Formula, Symmetry, System, Theory, Remark, Result, measured
Hf10Nb6C15, "Im-3m, #229", -, r²SCAN, -, ΔHf -0.93 eV/atom, -
InSbSe3, P321, -, r2SCAN+rVV10, -, ΔHf -0.46 eV/atom, -
V2ZnN, "P6_3/mmc, #194", -, r²SCAN, -, ΔHf -0.77 eV/atom, -
Li2GeSe3, "P2_1/c, #14", -, HSE, -, calculated band gap 2.52 eV, -
Cs2RbCuWSeS4, "P2_1/m, #11", -, GGA-PBEsol, -, ΔHf -0.88 eV/atom, -
ScTiN2, "P4/mmm, #123", -, r²SCAN, -, ΔHf -2.03 eV/atom, -
AgPdF4, "C2/m, #12", -, r²SCAN, -, V/N 14.8 Å³/atom, -
Li2AgGaSiS5, P21, -, HSE, -, ΔHf -0.96 eV/atom, -
MgHf7C4N4, "R3m, #160", -, DFT-LDA, -, V/N 11.5 Å³/atom, -
Ni5Be6(011), "Immm, #71", spin polarisation off, r²SCAN, -, E_vac − EF 4.40 eV, -
Ca2AlTaO6, "P2_1/c, #14", -, HSE, -, calculated band gap 5.87 eV, -
Hf3CoCu3Si2, "P-62m, #189", -, r2SCAN+rVV10, the magnetic order is undecided, magnetic moment 0.00 μ_B/atom, -
GaC2H6TeCl, "P1, #1", -, HSE, -, calculated direct gap Eg^dir 3.04 eV, -
Mn2TiN3, "P4/mmm, #123", -, r²SCAN, -, magnetic moment 0.00 μ_B/atom, -
LiTaIr3, "R-3m, #166", -, r²SCAN, -, V/N 14.8 Å³/atom, -
MnGe7V8O32, "Fmm2, #42", -, r2SCAN+U, -, largest atom-resolved magnetic moment 2.67 μB; volume magnetization μ0M 0.00 T; energy of the lowest non-ferromagnetic order relative to the ferromagnetic state -1 meV per magnetic atom, -
Sr2PaN3, C2/m, -, r2SCANh, -, V/N 17.2 Å³/atom, -
Ra2CeOsO6, "Fm-3m, #225", -, HSE, -, calculated band gap 1.13 eV, -
Tl3CuBr6, "P2_1/c, #14", -, r2SCAN+U+rVV10, -, calculated band gap 0.31 eV, -
Ta2O5, "C2, #5", -, G0W0 with spin-orbit coupling, -, calculated band gap 3.90 eV, "Ta2O5 (Amm2): band gap 4.0 eV (powder, diffuse reflectance)"
LaSiAsO6, "P312, #149", neutral O vacancy (V_{O}), r²SCAN, -, total magnetic moment difference (cell with one vacancy minus perfect cell) 0.00 μB, -
Rb3Sc2AlF12, "P-1, #2", spin polarisation off, r²SCAN, -, calculated direct gap Eg^dir 6.73 eV, -
La2B8O15, P2/c, (10-1) surface, r²SCAN, -, surface energy γ 1.07 J/m2, -
Cr8PaTiSn7As7O48, "C2, #5", -, r2SCAN+U, -, bulk modulus K 219 GPa, -